CdPbAsSb (I212121) by HSE06 -> calculated band gap 0.00 eV
Ba6Zn3InGe4 (C2) by r2SCAN -> calculated density 5.289 g/cm^3, mean nearest-neighbour (NN) spacing 2.965 Å, a 6.712 Å, lattice parameter b 20.00 Å, unit cell dimension c 6.711 Å, conventional unit-cell parameter β 96.60 deg
Cu14ZnIn (P4/mmm), neutral Cu-site vacancy (V_Cu) (site 5 of 5), 32-atom supercell by HSE06 -> mean density of states in a window of roughly ±0.4 eV centred on EF 0.231 states/eV per atom
SnSi2Ge3 (Pmm2), neutral Ge on the Sn site (Ge_Sn) (site 1 of 2), pure-element reservoirs, 24-atom supercell by SOGGA11 (remark: doubtful: it includes the strain energy of another functional's geometry) -> energy of formation -0.21 eV
VAl5 (P6322), (10-10)-oriented surface, thickness t = 4.2 Å by PBEsol -> magnetization M 0.35 μB/atom
Pb5SSe4 (I4/m), (100)-oriented surface, thickness t = 9.6 Å by r2SCAN -> mean nearest-neighbour (NN) spacing 2.829 Å, height difference between the highest and lowest nuclei in the film 8.559 Å, smallest interatomic separation 2.795 Å
V3W (Fm-3m), neutral V-on-W antisite, 32-atom cell, W-rich by vdW-DF-cx (remark: doubtful: it includes the strain energy of another functional's geometry) -> energy of formation 0.34 eV
HfNbPtS6 (P3m1), neutral Pt interstitial, 36-atom cell, from the pure elements by LDA (remark: doubtful: it includes the strain energy of another functional's geometry) -> energy of formation 0.31 eV
TiW2 (I4/mmm), (001)-oriented surface, thickness t = 9.5 Å by WC -> work function φ 4.14 eV
ZrIr2Pd (P4/mmm), neutral Ir-on-Zr antisite, 32-atom cell by PBEsol -> mean density of states in a window of roughly ±0.4 eV centred on EF 0.854 states/eV per atom
ZrO2 (C2/m) by HSE06 -> cell volume per atom 14.7 A^3/atom; vs experiment: ZrO2 (P21/c): volume 11.74 Å³/atom (diffraction)
LaCu2P2 (I4/mmm), (101)-oriented surface, thickness t = 11.0 Å by r2SCAN+SOC -> calculated band gap 0.00 eV
BiRhF6 (R-3), Si atom occupying a Bi lattice site (Si_Bi), 1/4 substitution by r2SCAN -> a 5.141 Å, unit cell dimension c 14.67 Å, mean dopant-site bond length (CN = 6) 1.721 Å, lattice volume change on a per-atom basis -5.189 %
PbFe2HfO6 (Amm2), H atom occupying an O lattice site (H_O) (next to 1 Fe and 1 Hf), 5.56% H substitution by r2SCAN+rVV10 (remark: not the ground state; doubtful: it relaxed to a cell whose proportions differ from the given one's by over 8%) -> net spin magnetization integrated over the cell 29 μ_B, maximum local spin moment 3.824 μ_B
SrCuBi (P-6m2), Sb atom occupying a Bi lattice site (Sb_Bi), 1/8 substitution by r2SCAN+rVV10+SOC -> ΔE_sub -0.64 eV
zirconium disulphide (ZrS2) (R-3m), sheet, N = 2 layers by LDA -> mh* (harmonic average over directions) 0.239 mₑ
Zr4GeP2 (P21/m) by r2SCAN -> mean density of states in a window of roughly ±0.4 eV centred on EF 0.450 states/eV per atom
Be2Zr (P6/mmm), (11-20)-oriented surface, thickness t = 9.5 Å by r2SCAN -> mean density of states in a window of roughly ±0.2 eV centred on EF 0.916 states/eV per atom
chalcopyrite MgSiP2 (I-42d), Ge substituting for P, 1 in 20 by r2SCAN -> a 5.737 Å, unit cell dimension c 10.23 Å, mean dopant-site bond length (CN = 2) 2.362 Å, lattice volume change on a per-atom basis 0.944 %
MoCoNi2 (I4/mmm) by PBEsol -> θD from the mean sound velocity 508.7 K
CrAu8Ag2 (P-1), (010) surface, 9.8 Å film by PBEsol (remark: not the ground state; doubtful) -> mean density of states in a window of roughly ±0.2 eV centred on EF 0.361 states/eV per atom
Fe2Al3Si (Fd-3m), Cu atom occupying an Al lattice site (Cu_Al), 1/12 substitution by MS-B86bl (remark: doubtful: it includes the strain energy of another functional's geometry) -> ΔE_sub 0.47 eV
calcium magnesium dioxide (CaMgO2), (010) film, ~9 Å thick, outermost Mg replaced by Cu by PBEsol+U+D3 -> magnetization M 0.12 μB/atom
Hg2ZnS3 (Cmc21), (100)-oriented surface, thickness t = 18.1 Å by PBEsol+SOC (remark: doubtful: it includes the strain energy of another functional's geometry) -> surface energy σ 0.23 J/m²